Simulation summary

According to mBJ, Cd2Te5Zn3 (R3m, no. 160) has a calculated minimum direct energy gap of 1.900 eV. Experiment gives Cd0.4Zn0.6Te (alloy, zinc blende, F-43m) an optical gap of 1.7 eV (film, direct; thermally evaporated, annealed at 400 C in Ar, UV-VIS-NIR spectroscopy).
According to hybrid DFT (HSE06), Al3In5P8 (Cm, no. 8) has a calculated minimum direct energy gap of 2.176 eV.
At the DFT (r2SCAN) level, BiGaMg2O6 (R3, no. 146) shows a calculated minimum direct energy gap of 1.944 eV.
According to hybrid DFT (HSE06), Ca6HfS6Se2 (Fm-3m, no. 225) has a calculated minimum direct energy gap of 3.252 eV.
According to SCAN, AsRuTa (F-43m, no. 216) (+3% biaxial strain in the (111) plane, other dimensions held) has a calculated minimum direct energy gap of 0.501 eV.
According to hybrid DFT (HSE06), AsBeK (P-6m2, no. 187) has a calculated minimum direct energy gap of 1.835 eV.
At the WC level, AlN4Sc3 (Pm-3m, no. 221) (at 5 GPa) shows a calculated minimum direct energy gap of 0.261 eV.
At the hybrid DFT (HSE06) level, GeSe4Sn3 (Pm, no. 6) (-0.75% uniaxial strain along [010]) shows a calculated minimum direct energy gap of 1.471 eV.
At the hybrid DFT (HSE06) level, Al2Se4Te (I4/m, no. 87) (at 0.5 GPa) shows a calculated minimum direct energy gap of 2.622 eV.
At the hybrid DFT (HSE06) level, Mg5SSe4 (Immm) (at 2 GPa) shows a calculated minimum direct energy gap of 2.774 eV.
At the DSH level, 2H delafossite AgAlO2 (+3.38% shear strain between [11-20] and [0001]) shows a calculated minimum direct energy gap of 4.614 eV.
At the HSE06+D3 level, BrInS (Pmn2_1, no. 31) shows a calculated minimum direct energy gap of 2.783 eV.
According to M05-2X, SiGe (P3m1) (+1.5% biaxial strain in the (0001) plane) has a calculated minimum direct energy gap of 2.787 eV.
According to r2SCAN0, MgZnO2 (P3m1) has a calculated minimum direct energy gap of 4.355 eV. As measured, MgZnO2 (alloy, P63mc) has a band gap of 4.5 eV (film).
At the rSCAN level, Y2InAlN4 (P3m1) shows a calculated minimum direct energy gap of 1.471 eV.
According to GW (G₀W₀@r2SCAN), CaCd2Cs2Te4 (C2/m, no. 12) has a calculated minimum direct energy gap of 2.815 eV.
At the M06-SX level, wurtzite GaN (P63mc) shows a calculated minimum direct energy gap of 3.578 eV. As measured, GaN (P63mc) has a band gap of 3.5 eV (2H, 2 K, gap at Gamma).
According to DFT (PBEsol), NaCaAt3 (P63/mmc) has a calculated minimum direct energy gap of 1.523 eV.
According to DFT (r2SCAN), AuLaO2 (R-3m, no. 166) has a calculated minimum direct energy gap of 2.934 eV.
According to GW (G₀W₀@r2SCAN), Cd2PbSe3 (P3m1, no. 156) has a calculated minimum direct energy gap of 1.849 eV.
According to hybrid DFT (HSE06), KO2RbZn (I4mm, no. 107) has a calculated minimum direct energy gap of 3.329 eV.
At the DFT (PBEsol) level, AsCsLi2 (R-3m, no. 166) shows a calculated minimum direct energy gap of 0.484 eV.
At the DFT (r2SCAN) level, Ra2ZnF6 (P-3m1) (on the lattice of Ba2ZnF6) shows a calculated minimum direct energy gap of 6.628 eV.
At the HSE06+D3(BJ) level, Tl2Ga2Se3Te (R3m) shows a calculated minimum direct energy gap of 0.527 eV.